First-principles data

| crystal | symmetry | case | method | remark | result | experiment |
|---|---|---|---|---|---|---|
| CoNi2B3 | C2/m | at 6 GPa | PET-OMat-S (machine-learned potential) | - | volume 7.8 Å3/atom | - |
| InB2N3 | - | nanosheet, uniaxial strain ε_yy = +3%, y in-plane and ⊥ shortest lattice vector | LAK | - | calculated E_gap 3.46 eV | - |
| C15 HfV2 | Fd-3m | - | revPBE | - | lowest optical-branch frequency at the BZ center (negative for an imaginary mode) -103.0 cm-1 | - |
| BaSb2 | P6/mmm | - | PBE+D3 | - | near-Fermi-level density of states (DOS, window half-width ≈ 0.2 eV) 0.567 states/eV per atom; average Fermi velocity 4.947 10⁵ m/s; Voigt–Reuss–Hill shear modulus 10.11 GPa; Young's modulus E in the Hill approximation 27.51 GPa; C11 65.08 GPa; C12 52.85 GPa | - |
| 2H-gallium antimonide | - | +0.5% (0001) biaxial strain | DFT (PBEsol) | - | volume 28.8 Å3/atom | - |
| Sr2Pd2In | C2/c | +4.5% (100) biaxial strain | DFT-LDA | - | near-Fermi-level density of states (DOS, window half-width ≈ 0.2 eV) 0.482 states/eV per atom | - |
| ZrGeSi2O8 | C2/m | +1.6% (001) biaxial strain | DFT (PBEsol) | - | hole conductivity effective mass (directional harmonic mean) 1.526 m_e; elastic strain energy 5.844 meV/atom; average of the two in-plane principal stresses (tension taken as positive) 6.280 GPa | - |
| TaZrTi2N4 | C2/m | - | r²SCAN+D3(BJ) | doubtful: it includes the strain energy of another functional's geometry | enthalpy of formation -1.77 eV per atom | - |
| Na2NbSbO6 | R-3 | R-3 atomic arrangement with 100% mixed pairs | DFT (PBE) | doubtful | hole conductivity effective mass (directional harmonic mean) 4.934 m_e | - |
| Ge4SSe2Te | Pm | +1.5% uniaxial strain along [010] | GLLB-SC | - | calculated smallest direct gap 1.097 eV | - |
| NiTa2 | Fm-3m | - | PET-OMat-S (machine-learned potential) | - | enthalpy of formation 0.34 eV per atom | - |
| L12 PdAu3 | - | - | DFT (PBE) | without LO-TO splitting | top zone-centre optical mode 157 cm-1 | - |
| hafnium oxide | P42/nmc | +0.8% [100] uniaxial strain | B3LYP | - | calculated smallest direct gap 6.663 eV | unstrained HfO2 (phase not stated): smallest direct gap 5.9 eV |
| rhombohedral chromium(III) sulfide | - | - | DFT (PBEsol) | not the ground state | net magnetic moment μ 1.20 μ_B/atom | - |
| Sn2Si3C2Ge3 | R3m | - | DFT (PBEsol) | - | lattice parameter a 3.741 Å; cell length c 47.08 Å; crystal density 4.922 g cm⁻³; ⟨d_NN⟩ 2.199 Å; shortest center-to-vertex distance in the Sn coordination polyhedron 2.170 Å; maximum distance from Sn to its first-shell neighbors 2.271 Å | - |
| WC-type molybdenum phosphide | - | -2.4% uniaxial deformation along [0001], cell otherwise fixed | SevenNet-0 (machine-learned potential) | - | lowest optical-branch frequency at the BZ center (negative for an imaginary mode) 297.6 cm-1 | - |
| WAlN2 | P3m1 | - | DFT (PBE) | - | crystal density 8.787 g cm⁻³; ⟨d_NN⟩ 1.907 Å; lattice parameter a 2.997 Å; cell length c 5.804 Å; mean distance d_avg of the 4 nearest atoms from the Al site 1.860 Å | - |
| K6ZnS4 | P63mc | -1.5% uniaxial strain along [11-20] | MACE-MPA-0 (machine-learned potential) | - | volume 29.3 Å3/atom | - |
| Al2TeSe | R3m | - | DFT-LDA | - | K_0 32 GPa | - |
| SiO2 | I4/mcm | - | PET-MAD-S 1.6+D3(BJ) (machine-learned potential) | - | volume 12.3 Å3/atom | SiO2 (P3221): volume 12.55 Å³/atom (diffraction) |
| HfGeO4 | P-4m2 | - | DFT (PBE) | - | lowest optical-branch frequency at the BZ center (negative for an imaginary mode) 30.61 cm-1 | - |
| Ge2STe | P4/mmm | - | DFT (PBE) | - | crystal density 5.316 g cm⁻³; ⟨d_NN⟩ 2.876 Å; lattice parameter a 4.068 Å; cell length c 5.756 Å; mean distance d_avg of the 6 nearest atoms from the Ge site 2.877 Å | - |
| CaCl2-type platinum dioxide | - | - | DFT (PBEsol) | - | volume 10.6 Å3/atom | - |
| H2YGaO4 | Pm | - | GW (G0W0 from PBE) | - | calculated E_gap 4.96 eV | - |